How well do first-principles methods describe K3N (P63/mcm)?

Lattice constant a. Measurements give 7.798 Å (diffraction). Calculations give 7.737 Å with r²SCAN.

Lattice constant c. In the lab it is 7.592 Å (diffraction). Calculations give 7.211 Å with r²SCAN.